Pt3S5Se (space group No. 146) | r²SCAN+rVV10 | formation energy -0.5 eV/atom
VCrP (space group No. 162) | SevenNet-l3i5 (machine-learned potential) (remark: doubtful: it relaxed to a cell whose proportions differ from the given one's by over 8%) | formation energy -0.3 eV/atom
HMgOF (space group No. 31) | DFT (LDA) (remark: doubtful: it includes the strain energy of another functional's geometry) | formation energy -2.8 eV/atom
PbB2S4 (space group No. 97) | DFT-PBEsol | formation energy -0.5 eV/atom
Bi3SbTe6 (space group No. 166), R-3m chemical order, 0% hetero-pairs | MACE-MPA-0 (machine-learned potential) (remark: doubtful: it includes the strain energy of another functional's geometry) | formation energy -0.2 eV/atom
W2MoRh (space group No. 166) | BEEF-vdW (remark: doubtful: it includes the strain energy of another functional's geometry) | formation energy 0.2 eV/atom
ZrTeHI (space group No. 160) | HSE06+D3(BJ) | formation energy -1.1 eV/atom
ordered Ba0.5Ca0.5Mn2As2 (space group No. 6) | DFT-PBEsol (remark: not the ground state) | formation energy -0.4 eV/atom
Hf4Ni3Au (space group No. 6) | DFT (LDA) (remark: doubtful: it includes the strain energy of another functional's geometry) | formation energy -0.5 eV/atom
Ga2SnI6 (space group No. 146) | rev-vdW-DF2 | formation energy -0.8 eV/atom
CuInSbSe4 (space group Imma) | hybrid DFT (HSE06) | formation energy -0.4 eV/atom
TiWPt2Si2 (space group No. 11) | DFT (LDA) (remark: doubtful: it includes the strain energy of another functional's geometry) | formation energy -0.7 eV/atom
ScSb (space group Pm-3m) | hybrid DFT (HSE06) | formation energy -0.7 eV/atom [observed: ScSb (Fm-3m): formation enthalpy = -224 kJ/mol (298 K, direct synthesis calorimetry)]
AuHgGa2 (space group Cmcm) | DFT-PBEsol | formation energy -0.1 eV/atom
ordered Nb0.75Ta0.25Ru (space group No. 123) | WC (remark: doubtful: it includes the strain energy of another functional's geometry) | formation energy -0.2 eV/atom
CoMnO2F2 (space group No. 65) | hybrid DFT (HSE06) (remark: not the ground state; doubtful: it includes the strain energy of another functional's geometry) | formation energy -1.9 eV/atom
PdSnSe3 (space group C2/m) | DFT (LDA) (remark: doubtful: it includes the strain energy of another functional's geometry) | formation energy -0.3 eV/atom
BeCuGaSe3 (space group No. 9) | DFT (LDA) (remark: doubtful: it includes the strain energy of another functional's geometry) | formation energy -0.5 eV/atom
MgAlInSiO6 (space group No. 146) | r²SCAN+rVV10 | formation energy -2.8 eV/atom
Co3RuAl4 (space group Im-3m) | DFT-PBEsol | formation energy -0.6 eV/atom
Al3ScO6 (space group No. 148) | LAK | formation energy -3.2 eV/atom
La4CuAg2In (space group No. 166) | DFT (r2SCAN) | formation energy -0.3 eV/atom
Sn2Pb9Si5 (space group No. 160) | DFT-PBEsol | formation energy 0.3 eV/atom
K2GeCl6 (space group No. 87) | MS-B86bl | formation energy -1.3 eV/atom
KBaBi (space group P-62m) | PET-OMat-S (machine-learned potential) | formation energy -0.7 eV/atom
delta-SnAu (space group No. 194) | PET-OMat-S (machine-learned potential) | formation energy -0.2 eV/atom [observed: formation enthalpy = -31 kJ/mol (nickel arsenide structure)]
W2ReS4Te2 (space group No. 156) | r²SCAN+D3(BJ) (remark: doubtful: it includes the strain energy of another functional's geometry) | formation energy -0.6 eV/atom
In7N3Sb2As2 (space group No. 1) | SevenNet-l3i5 (machine-learned potential) | formation energy 0.1 eV/atom
In3Se (space group No. 139) | MS1 (remark: doubtful: it includes the strain energy of another functional's geometry) | formation energy 0.0 eV/atom
Pt4Co4Ga (space group No. 139) | SevenNet-0 (machine-learned potential) | formation energy -0.1 eV/atom
InSc2CSn (space group No. 123) | LAK | formation energy -0.3 eV/atom
Ba5Bi2OSe (space group P4/mmm) | MACE-MPA-0 (machine-learned potential) | formation energy -1.5 eV/atom